DFT results

L10 FePt (P4/mmm) by RPBE => spin magnetic moment μS on the iron atom 3.07 μ_B, spin magnetic moment μS on the platinum atom 0.38 μ_B; vs experiment: ordered moment = 2.8 μB (for Fe, by neutron diffraction, on a bulk sample)
ferberite (FeWO4) (P2/c) by rev-vdW-DF2 => spin magnetic moment μS on the iron atom 3.27 μ_B; vs experiment: ordered moment = 4.75 μB (for Fe, 30 K, neutron powder diffraction)
Fe3P (I-4) by rev-vdW-DF2 => spin magnetic moment μS on the iron atom 2.14 μ_B; vs experiment: ordered moment = 1.84 μB (Fe3P type, for Fe, Fe(II) site, neutron diffraction)
orthorhombic perovskite SmFeO3 by vdW-DF3-opt2 (remark: 4f moments left out) => spin magnetic moment μS on the iron atom 3.49 μ_B; vs experiment: ordered moment = 3.692 μB (single crystal, for Fe, single-crystal neutron diffraction at 300 K)
L12 FePd3 (Pm-3m) by MS2 => spin magnetic moment μS on the iron atom 3.46 μ_B, spin magnetic moment μS on the palladium atom 0.38 μ_B; vs experiment: ordered moment = 3.1 μB (ordered, for Fe), ordered moment = 0.51 μB (powder, for Pd, 300 K, neutron diffraction with magnetization)
kamiokite (Fe2Mo3O8) by HSE06+D3 (remark: D3 may have made this false) => spin magnetic moment μS on the iron atom 3.44 μ_B, spin magnetic moment μS on the molybdenum atom 0.01 μ_B; vs experiment: ordered moment = 4.6 μB (for Fe, 4.2 K, neutron powder diffraction)
BaFeSi4O10 (P4/ncc) by HSEsol => spin magnetic moment μS on the iron atom 3.44 μ_B
cementite (Fe3C) by HSEsol => spin magnetic moment μS on the iron atom 2.81 μ_B
bcc Fe by OFR2 => spin magnetic moment μS on the iron atom 2.22 μ_B; vs experiment: ordered moment = 2.18 μB (for Fe, net of 3d and 4s parts, neutron diffraction)
triphylite (LiFePO4) by DFT-HSE06 => spin magnetic moment μS on the iron atom 3.46 μ_B; vs experiment: ordered moment = 4.09 μB (for Fe)
NdFeO3 (Pnma) by AM05 (remark: 4f moments left out) => spin magnetic moment μS on the iron atom 3.48 μ_B; vs experiment: ordered moment = 4.57 μB (for Fe, 43 K)
Fe3Al2Si4 (Cmcm) by DFT (LDA) => spin magnetic moment μS on the iron atom 0.00 μ_B
orthorhombic Fe7C3 (Pnma) by DFT (LDA) => spin magnetic moment μS on the iron atom 1.25 μ_B
filled skutterudite PrFe4P12 by PBE0 (remark: 4f moments left out) => spin magnetic moment μS on the iron atom 0.10 μ_B
rhombohedral BiFeO3 by vdW-DF2 => spin magnetic moment μS on the iron atom 3.48 μ_B; vs experiment: ordered moment = 4.11 μB (rhombohedrally distorted perovskite, single crystal, for Fe)
epsilon-FeSi by AM05 => spin magnetic moment μS on the iron atom 0.00 μ_B
BaFe2Se3 (Pnma) by revPBE+D3 => spin magnetic moment μS on the iron atom 2.79 μ_B; vs experiment: ordered moment = 2.8 μB (orthorhombic Pnma, powder, for Fe, neutron scattering)
Fe2GeO4 (Fd-3m) by BLYP => spin magnetic moment μS on the iron atom 3.42 μ_B; vs experiment: ordered moment = 3 μB (for Fe, give or take 0.1, in a non-coplanar order with six propagation vectors, by neutron diffraction, on a single crystal)
orthoferrite TbFeO3 by DFT-r2SCAN (remark: 4f moments left out) => spin magnetic moment μS on the iron atom 3.80 μ_B; vs experiment: ordered moment = 4.8 μB (orthorhombic perovskite, for Fe, neutron diffraction)
FeSb2O4 (P42/mbc) by MS2 => spin magnetic moment μS on the iron atom 0.00 μ_B; vs experiment: ordered moment = 3.8 μB (for Fe, 4.2 K)
β-FeB (Pnma) by optB86b-vdW => spin magnetic moment μS on the iron atom 1.18 μ_B; vs experiment: ordered moment = 1.1 μB (for Fe, 4 K, magnetisation)
orthoferrosilite (FeSiO3) by BLYP => spin magnetic moment μS on the iron atom 3.27 μ_B
barringerite (Fe2P) by HSE06+D3 => spin magnetic moment μS on the iron atom 2.99 μ_B; vs experiment: ordered moment = 0.92 μB (single crystal, for Fe, 77 K, polarized neutron diffraction at liquid-nitrogen temperature)
magnetite (Fe3O4) (Fd-3m) by r2SCAN+D4 => spin magnetic moment μS on the iron atom 3.63 μ_B; vs experiment: ordered moment = 3.82 μB (single crystal, for Fe, 298 K, A (tetrahedral) site, 1.2% Ti, room temperature uncertain)